Simulation summary

1. KTP-type TlTiO(PO₄): r²SCANh computed E_g^dir 3.83 eV
2. KAsSe₂ (Cc), after r2SCAN+rVV10 structural relaxation: CAM-B3LYP computed E_g^dir 4.98 eV
3. Sr₂Si₅N₈ (Pmn2₁): r2SCAN computed E_g^dir 3.78 eV; vs observed: band gap = 4.68 eV (orthorhombic, powder, diffuse reflection spectroscopy)
4. BaCuTeF (P4/nmm), at the r²SCAN equilibrium geometry: DD-r²SCANH with spin-orbit coupling computed E_g^dir 2.07 eV; vs observed: band gap = 2.3 eV
5. rock-salt NaCl: r2SCAN computed E_g^dir 5.97 eV; vs observed: band gap = 9.0 eV
6. BaPd(IO₃)₄ (P1): PBE0 computed E_g^dir 4.76 eV; vs observed: band gap = 1.97 eV (UV-vis diffuse reflectance)
7. NaLuS₂ (R3̄m), at the r²SCAN equilibrium geometry: G0W0 from r²SCAN computed E_g^dir 5.07 eV
8. SbF₃ (Ama2): r2SCAN computed E_g^dir 5.52 eV
9. Pb₅S₂I₆ (C2/m): PBE computed E_g^dir 1.89 eV; vs observed: optical gap = 2.0 eV (approximate value, reflection spectra)
10. marcasite-type RuSb₂: optB88-vdW computed E_g^dir 0.45 eV; vs observed: smallest direct gap = 0.79 eV (orthorhombic marcasite-type, single crystal, along c, infrared reflectivity)
11. orthorhombic YFeO₃ (Pnma), lattice parameters and atomic positions from r2SCAN+U: G0W0 from r²SCAN computed E_g^dir 2.93 eV; vs observed: band gap = 2.6 eV (n-type electrode)
12. Sr₂Bi₂O₅ (Pnma), at the r²SCAN equilibrium geometry: G0W0 from r²SCAN, plus r²SCAN's shift by spin-orbit coupling computed E_g^dir 3.98 eV